[MS-B86bl] tetragonal CoMoZrHf [P4mm]: V/N = 17.1 Å3/atom
[GGA-PBEsol] tetragonal Ca6La3SrBa2 [I4mm]: V/N = 42.5 Å3/atom
[GGA-PBEsol] orthorhombic In2B3As2Sb3 [Imm2]: heat of formation = 0.34 eV atom⁻¹
[LDA] triclinic InAlY2I8 [P-1]: VRH shear modulus G = 8.43 GPa, Young's modulus (Voigt–Reuss–Hill average) = 21.23 GPa, highest zone-center phonon frequency of the computed cell = 191.3 1/cm, ν (Hill average) = 0.258
[LDA] monoclinic In2Tl2Rb3CsTe4 [Pm]: V/N = 38.8 Å3/atom
[HSE] triclinic ordered Al0.75Ga0.25O [P1] (remark: doubtful: it includes the strain energy of another functional's geometry): mixing energy relative to GaO and AlO in the Imm2 structure = -25.08 meV per atom
[SCAN+rVV10] TaNO [C2/m], -4.5% uniaxial strain along [001]: calculated direct gap Eg,dir = 2.660 eV; vs lab value: unstrained TaNO (C2/m): smallest direct gap 2.59 eV (powder, optical)
[PET-MAD-S 1.6 (machine-learned potential)] trigonal InBaO6I [P312]: softest optical mode frequency at q = 0 (negative if unstable) = 95.09 1/cm
[WC] tetragonal Co2LaBGe [I4mm]: electronic DOS in a window of about ±0.4 eV centered on the Fermi energy = 0.628 states/eV per atom
[GGA-PBEsol] orthorhombic InGa3AsBi3 [Amm2]: heat of formation = 0.00 eV atom⁻¹
[GGA-PBEsol] orthorhombic SiGe2S6 [Fdd2] (remark: doubtful: two programs disagree under PBEsol): V/N = 26.9 Å3/atom
[HSE06+D3(BJ)] monoclinic ordered Al0.5Ga0.5S [Cm]: calculated bandgap energy = 2.44 eV
[HSE] cubic ordered GaP0.75As0.25 [P-43m]: calculated direct gap Eg,dir = 1.953 eV
[PET-OMAD-S (machine-learned potential)] tetragonal Al2CdTe4 [I422]: heat of formation = -0.24 eV atom⁻¹
[GGA-PBEsol] rhombohedral Mg3BeS2Se2 [R3m]: Debye temperature from elastic wave velocities = 307.8 K
[PET-OMAD-S (machine-learned potential)] tetragonal ZnAgAu2 [P4/mmm]: softest optical mode frequency at q = 0 (negative if unstable) = 61.57 1/cm
[HSE] Ga3InAsSb2P [Pm]: conduction-band effective mass = 0.05 mₑ
[WC] tetragonal GaTaHf [P4/nmm]: electronic DOS in a window of about ±0.2 eV centered on the Fermi energy = 0.753 states/eV per atom
[r²SCAN] orthorhombic Cu2LiCsBr4 [I222]: largest Li–ligand distance in the first coordination shell = 2.553 Å
[GGA-PBEsol] LiSrTlCl6 [P312]: Debye temperature from elastic wave velocities = 123.1 K
[PET-OMAD-S (machine-learned potential)] orthorhombic ordered ScSi0.5Ge0.5 [Amm2], applied [010]–[001] shear of +1.12%: softest optical mode frequency at q = 0 (negative if unstable) = 146.7 1/cm
[GGA-PBEsol] tetragonal dicesium pentafluoroaluminate [P4/mmm]: heat of formation = -3.26 eV atom⁻¹
[MS2] Ca3VO4 [Cmmm] (remark: not the ground state): calculated bandgap energy = 0.87 eV
[GGA-PBEsol] Ga2Al3O8 [C2/m], +2% biaxial strain in the (010) plane (remark: without LO-TO splitting): highest optical phonon frequency at Γ = 731 1/cm